DFT results

crystal	symmetry	case	functional	result	measured
CuAu-ordered AlGaN2	-	(110) plane strained biaxially by +3%	GGA-PBEsol	cell parameter a 3.136 Å; unit cell dimension c 4.555 Å; mass density 4.632 g/cc; mean nearest-neighbour (NN) spacing 1.925 Å; minimum distance from N to its nearest neighbors 1.912 Å; longest N–neighbour distance in the first coordination sphere 1.964 Å	-
rock-salt CZr	-	-	DFT-LDA	cell parameter a 4.642 Å; mass density 6.855 g/cc; mean nearest-neighbour (NN) spacing 2.321 Å	a = 4.698 Å (B1 (NaCl), MC_x), density 6.6 g/cm³ (cubic, 293 K)
NbSe2Te2Y	P-6m2	-	r²SCAN+D3(BJ)	cell parameter a 3.909 Å; unit cell dimension c 12.41 Å; mass density 6.015 g/cc; mean nearest-neighbour (NN) spacing 2.818 Å; minimum distance from Te to its nearest neighbors 2.839 Å; longest Te–neighbour distance in the first coordination sphere 2.839 Å	-
S3Se5Sn2W2	P3m1	at 2 GPa	PBE+D3(BJ)	cell parameter a 3.403 Å; unit cell dimension c 24.28 Å; mass density 7.474 g/cc; mean nearest-neighbour (NN) spacing 2.580 Å; minimum distance from W to its nearest neighbors 2.465 Å; longest W–neighbour distance in the first coordination sphere 2.557 Å	-
ZrSi2O6	C222	+2% uniaxial strain along [100]	GGA-PBE	cell parameter a 5.315 Å; lattice constant b 9.942 Å; unit cell dimension c 5.978 Å; mass density 2.559 g/cc; mean nearest-neighbour (NN) spacing 1.670 Å; minimum distance from O to its nearest neighbors 1.633 Å	-
S5SeSn2V	P3m1	-0.8% uniaxial deformation along [1-100]	rev-vdW-DF2	cell parameter a 3.565 Å; unit cell dimension c 17.59 Å; mass density 4.502 g/cc; mean nearest-neighbour (NN) spacing 2.523 Å; minimum distance from Sn to its nearest neighbors 2.558 Å; longest Sn–neighbour distance in the first coordination sphere 2.569 Å	-
Si2TaTi	R-3m	(0001) plane strained biaxially by -2%	GGA-PBEsol	cell parameter a 3.500 Å; unit cell dimension c 18.25 Å; mass density 7.334 g/cc; mean nearest-neighbour (NN) spacing 2.518 Å; minimum distance from Ti to its nearest neighbors 2.507 Å; longest Ti–neighbour distance in the first coordination sphere 2.507 Å	-
HfO8Zr3	R-3m	at 2.5 GPa	GGA-PBE	cell parameter a 3.601 Å; unit cell dimension c 35.29 Å; mass density 7.293 g/cc; mean nearest-neighbour (NN) spacing 2.202 Å; minimum distance from Zr to its nearest neighbors 2.206 Å; longest Zr–neighbour distance in the first coordination sphere 2.211 Å	-
As3Mo4P	C2	(100) plane strained biaxially by -0.5%	DFT-LDA	cell parameter a 4.649 Å; lattice constant b 11.29 Å; unit cell dimension c 4.611 Å; mass density 8.776 g/cc; mean nearest-neighbour (NN) spacing 2.466 Å; minimum distance from Mo to its nearest neighbors 2.446 Å	-
Ti4NbN5	C2/m	+1% biaxial strain in the (010) plane	r²SCAN	cell parameter a 10.14 Å; lattice constant b 2.996 Å; unit cell dimension c 7.496 Å; mass density 5.942 g/cc; mean nearest-neighbour (NN) spacing 2.120 Å; minimum distance from Ti to its nearest neighbors 2.102 Å	-
Hf3N8Si3	Imm2	at 16 GPa	r²SCAN	cell parameter a 5.610 Å; lattice constant b 6.066 Å; unit cell dimension c 8.571 Å; mass density 8.331 g/cc; mean nearest-neighbour (NN) spacing 1.838 Å; minimum distance from Hf to its nearest neighbors 1.993 Å	-
InAlAsSb	Pm	+1.5% uniaxial strain along [100]	r²SCAN	cell parameter a 7.622 Å; lattice constant b 4.308 Å; unit cell dimension c 7.529 Å; mass density 4.844 g/cc; mean nearest-neighbour (NN) spacing 2.586 Å; minimum distance from As to its nearest neighbors 2.477 Å	-
S3SeSr4	Pm-3m	-	GGA-PBEsol	cell parameter a 6.039 Å; mass density 3.964 g/cc; mean nearest-neighbour (NN) spacing 3.019 Å	-
As2S2Se	-	sheet	GGA-PBE	cell parameter a 4.668 Å; lattice constant b 12.33 Å; mean nearest-neighbour (NN) spacing 2.315 Å; thickness t measured between outermost atomic centres 2.962 Å; minimum distance from S to its nearest neighbors 2.278 Å; longest S–neighbour distance in the first coordination sphere 2.306 Å	-
Cd2Zr2P3Cl3	C2/m	+1% uniaxial strain along [001]	PBE+D3(BJ)	cell parameter a 17.70 Å; lattice constant b 3.740 Å; unit cell dimension c 6.830 Å; mass density 4.479 g/cc; mean nearest-neighbour (NN) spacing 2.579 Å; minimum distance from P to its nearest neighbors 2.487 Å	-
Ru3Ni	Pmmm	-	GGA-PBEsol	cell parameter a 2.641 Å; lattice constant b 3.706 Å; unit cell dimension c 5.183 Å; mass density 11.85 g/cc; mean nearest-neighbour (NN) spacing 2.553 Å; minimum distance from Ni to its nearest neighbors 2.592 Å	-
CHfN2Zr2	I4mm	(001) plane strained biaxially by +1.6%	GGA-PBE	cell parameter a 3.311 Å; unit cell dimension c 13.81 Å; mass density 8.794 g/cc; mean nearest-neighbour (NN) spacing 2.287 Å; minimum distance from Zr to its nearest neighbors 2.293 Å; longest Zr–neighbour distance in the first coordination sphere 2.345 Å	-
N4Nb2TaTi	P4/mmm	at 3 GPa	GGA-PBEsol	cell parameter a 3.064 Å; unit cell dimension c 8.625 Å; mass density 9.652 g/cc; mean nearest-neighbour (NN) spacing 2.127 Å; minimum distance from N to its nearest neighbors 2.107 Å; longest N–neighbour distance in the first coordination sphere 2.205 Å	-
PtS4Sn	P-3m1	(0001) plane strained biaxially by -1%	PBE+D3(BJ)	cell parameter a 3.578 Å; unit cell dimension c 10.81 Å; mass density 6.123 g/cc; mean nearest-neighbour (NN) spacing 2.476 Å; minimum distance from Pt to its nearest neighbors 2.393 Å; longest Pt–neighbour distance in the first coordination sphere 2.393 Å	-
BaPbSr2Hf4O12	I4/mmm	at 10 GPa	GGA-PBE	cell parameter a 5.786 Å; unit cell dimension c 16.37 Å; mass density 8.641 g/cc; mean nearest-neighbour (NN) spacing 2.206 Å; minimum distance from Hf to its nearest neighbors 2.029 Å; longest Hf–neighbour distance in the first coordination sphere 2.063 Å	-
S2Se2SnV	-	sheet	GGA-PBE	cell parameter a 3.472 Å; lattice constant b 6.512 Å; mean nearest-neighbour (NN) spacing 2.483 Å; thickness t measured between outermost atomic centres 3.257 Å; minimum distance from S to its nearest neighbors 2.408 Å; longest S–neighbour distance in the first coordination sphere 2.621 Å	-
CoLi2Mn3O8	R-3m	-	GGA-PBE	cell parameter a 5.737 Å; unit cell dimension c 14.14 Å; mass density 4.519 g/cc; mean nearest-neighbour (NN) spacing 1.930 Å; minimum distance from O to its nearest neighbors 1.924 Å; longest O–neighbour distance in the first coordination sphere 1.950 Å	-
CrCuK4S4	I222	(001) plane strained biaxially by +2%	GGA-PBEsol	cell parameter a 6.115 Å; lattice constant b 6.706 Å; unit cell dimension c 12.41 Å; mass density 2.611 g/cc; mean nearest-neighbour (NN) spacing 2.639 Å; minimum distance from S to its nearest neighbors 2.288 Å	-
E-phase NiSiTi	-	(001) plane strained biaxially by +1%	GGA-PBE	cell parameter a 6.220 Å; lattice constant b 3.700 Å; unit cell dimension c 6.982 Å; mass density 5.565 g/cc; mean nearest-neighbour (NN) spacing 2.412 Å; minimum distance from Ni to its nearest neighbors 2.315 Å	NiSiTi (Pnma): a = 6.148, b = 3.67, c = 7.017 Å (diffraction, on the paper's own axes)